First-principles data

| Crystal | Symmetry | System | Method | Mean atomic volume [Å3/atom] | observed |
|---|---|---|---|---|---|
| Ba3P4 | Fdd2 | - | DFT (PBE) | 30.8 | volume 29.74 Å³/atom (diffraction) |
| delta′-Ti2N | - | (100) plane strained biaxially by -1% | DFT (PBEsol) | 12.2 | unstrained Ti2N (I41/amd): volume 12.58 Å³/atom (diffraction) |